With r2SCAN+rVV10, we obtain for Be1 F7 N1 (Cmc2_1) a formation energy of -1.4 eV per atom.

Calculations on As4 Cs1 Cu2 Ti2 (C222) with r2SCAN yield a spin polarisation of the current, negative for the minority spin of 0.0 %, a lowest plasma frequency of any direction of 0.37 eV, a highest plasma frequency of any direction of 1.74 eV, a resistivity times mean free path of 50.3 10⁻¹⁶ Ω m², a resistivity times mean free path, along the best axis of 34.5 10⁻¹⁶ Ω m² and a resistivity times mean free path, along the worst axis of 467.6 10⁻¹⁶ Ω m².

Calculations on Br10 Cd1 F40 Rb8 (I422) with r2SCAN+rVV10 yield a formation energy of -1.7 eV per atom.

With anisotropic Eliashberg theory in PBEsol, we obtain for CaCu5-type LaCu5 (P6/mmm) a superconducting temperature by anisotropic Eliashberg theory of 0.5 K.

Calculations on CsNaS (P4/nmm) with r2SCAN+rVV10 yield a change of the mean refractive index with pressure of 14.28 10⁻³ per GPa, a largest stress-optic coefficient of 13.48 per TPa, a largest acousto-optic figure of merit for longitudinal sound of 9.40 10⁻¹⁵ s³/kg and a largest Brillouin figure n⁷p²/ρv of 226.8 10⁻⁹ m² s/kg.

With r2SCAN, we obtain for Ga1 I1 O3 Ti1 (R-3) a computed least direct gap of 1.82 eV.

With r2SCAN+rVV10, we obtain for BaGa2Se4 (Cccm) a hole mass in the heaviest direction of 1.20 mₑ, a holes' distance to the next band at their edge of 0.02 eV, an electrons' least distance to the next band, among the states near their edge of 1.02 eV, a holes' least distance to the next band, among the states near their edge of 0.00 eV, a distance from the electrons' edge to the other spin's of 0.00 eV and a distance from the holes' edge to the other spin's of 0.00 eV.

Calculations on MgGa2 (I4/mmm) with r2SCAN yield a formation energy of 0.0 eV per atom. Measurements on MgGa2 (phase not stated) find a formation enthalpy of -0.11815 eV/atom (referred to solid Mg and solid Ga).

Calculations on CaAuSn (F-43m) with r2SCAN yield a volume of 26 Å³ per atom. As measured, CaAuSn (Pnma) has a volume of 23.54 Å³/atom (diffraction).

With r2SCAN, we obtain for MgPt5Si (P4/mmm) a volume of 15 Å³ per atom.

Calculations on Bi1 Cd1 I1 O2 (Cmcm) with HSE06 yield a computed least direct gap of 2.71 eV, a density of 7.46 g/cm³ and an energy above competing phases of 55 meV/atom. Measurements on Bi1 Cd1 I1 O2 (alloy, I4/mmm) find a band gap of 2.52 eV (nanostructure, optical absorption edge).

Calculations on Mg1 N1 Na1 (P4/nmm) with optB86b-vdW yield a volume of 14 Å³ per atom.

Calculations on As1 F6 K1 (P312) with r2SCAN+rVV10 yield a magnetic moment of 0.0 μB per atom.

Calculations on CaHgCd (P-6m2) with r2SCAN yield a magnetic moment of 0.0 μB per atom.

With r2SCAN+rVV10, we obtain for Cs1 I3 Sc1 (P6_3/mmc) a width of the clear window above the lowest plasmon of 2.68 eV, a least plasma energy over polarisations of 0.85 eV, a share of sunlight that a flat surface absorbs of 83 % and a plasmonic quality −ε1/ε2 at 633 nm of 0.00.

Calculations on Mg2 Sr1 Y3 (P6/mmm) with PBEsol yield a volume of 34 Å³ per atom.

With r2SCAN+rVV10, we obtain for Br2 Hg2 Rb1 Sb1 (Amm2) a formation energy of -0.7 eV per atom.

Calculations on Os1 Si2 V5 (P-4m2) with r2SCAN yield a formation energy of -0.6 eV per atom.

With PBEsol, we obtain for LiCaAuPb (F-43m) a phonon-limited resistivity at 300 K of 57 μΩ cm.

With r2SCAN, for the best-conducting or the mean polarisation, we obtain for Sr2Pb3 (P4/mbm) an energy of the lowest plasmon for the best-conducting or the mean polarisation of 10.55 eV.

Calculations on Cl1 F1 Ge1 (P2_1) with r2SCAN+rVV10 yield a magnetic moment of 0.0 μB per atom.

Calculations on K2 S3 Zr1 (Cmc2_1) with HSE06 yield a computed band gap of 2.7 eV.

With r2SCAN, we obtain for Hg1 O2 Y2 (I4/mmm) a formation energy of -2.7 eV per atom.

With r2SCAN+rVV10, we obtain for O12 W3 Y2 (C2/c) a volume of 13 Å³ per atom.